DFT results

DFT-PBE run on triclinic HfTi5N6 [P-1] (remark: doubtful: it relaxed to a cell whose proportions differ from the given one's by over 8%; without LO-TO splitting) finished: maximum zone-center phonon frequency (no LO-TO splitting) = 626 cm⁻¹
r2SCAN+D3(BJ) run on hexagonal AlBNP [P-6m2] (remark: without LO-TO splitting) finished: maximum zone-center phonon frequency (no LO-TO splitting) = 1036 cm⁻¹
rev-vdW-DF2 run on rhombohedral GaAlAsSb [R3m] (remark: without LO-TO splitting) finished: maximum zone-center phonon frequency (no LO-TO splitting) = 345 cm⁻¹
SevenNet-l3i5 (machine-learned potential) run on tetragonal Sr2YNbO6 [P4/mmm] (remark: without LO-TO splitting) finished: maximum zone-center phonon frequency (no LO-TO splitting) = 789 cm⁻¹
DFT-PBEsol run on tetragonal CoPt [P4/mmm], on the lattice of PdPt (remark: without LO-TO splitting) finished: maximum zone-center phonon frequency (no LO-TO splitting) = 136 cm⁻¹
GFN1-xTB (tight binding) run on wurtzite GaAs [P63mc], +3% biaxial strain in the (0001) plane, other dimensions held (remark: without LO-TO splitting) finished: maximum zone-center phonon frequency (no LO-TO splitting) = 198 cm⁻¹ [measured: GaAs (P63mc): highest zone-centre phonon = 267 cm⁻¹ (nanostructure, Raman scattering at room temperature)]
Stillinger-Weber (force field) run on rhombohedral Hg3ZnSSe3 [R3m] (remark: without LO-TO splitting) finished: maximum zone-center phonon frequency (no LO-TO splitting) = 389 cm⁻¹
PET-OMat-S (machine-learned potential) run on monoclinic ordered NbAs0.25P0.75 [C2] (remark: without LO-TO splitting) finished: maximum zone-center phonon frequency (no LO-TO splitting) = 379 cm⁻¹
rigid-ion Morse (force field) run on cubic BaTiO3 [Pm-3m] (remark: without LO-TO splitting) finished: maximum zone-center phonon frequency (no LO-TO splitting) = 644 cm⁻¹ [measured: BaTiO3 (P4mm): highest zone-centre phonon = 515 cm⁻¹ (single crystal, Raman)]
DFT-PBEsol run on Cd4SSeTe2 [Pm], at 4 GPa (remark: without LO-TO splitting) finished: maximum zone-center phonon frequency (no LO-TO splitting) = 288 cm⁻¹
PET-OMat-S+D3(BJ) (machine-learned potential) run on GaAlPSb [Pmm2], +2% biaxial strain in the (010) plane, other dimensions held (remark: without LO-TO splitting) finished: maximum zone-center phonon frequency (no LO-TO splitting) = 384 cm⁻¹
DFT-PBEsol run on BiSbSe2Te, sheet (remark: without LO-TO splitting) finished: maximum zone-center phonon frequency (no LO-TO splitting) = 189 cm⁻¹
PBE+D3(BJ) run on CdI2-type HfS2, +2% uniaxial strain along [1-100], other dimensions held (remark: without LO-TO splitting) finished: maximum zone-center phonon frequency (no LO-TO splitting) = 325 cm⁻¹ [measured: unstrained HfS2 (1T, P-3m1): highest zone-centre phonon = 337.4 cm⁻¹ (single crystal, 300 K, Raman scattering)]
PET-OMAD-S (machine-learned potential) run on tetragonal TeSe [P4/mmm], -1.5% uniaxial strain along [110] (remark: without LO-TO splitting) finished: maximum zone-center phonon frequency (no LO-TO splitting) = 147 cm⁻¹
DFT-PBEsol run on hexagonal GeHfO4 [P63mc] (remark: without LO-TO splitting) finished: maximum zone-center phonon frequency (no LO-TO splitting) = 1011 cm⁻¹
DFT-PBEsol run on orthorhombic SnGeSi2O8 [Immm], at 12 GPa (remark: without LO-TO splitting) finished: maximum zone-center phonon frequency (no LO-TO splitting) = 937 cm⁻¹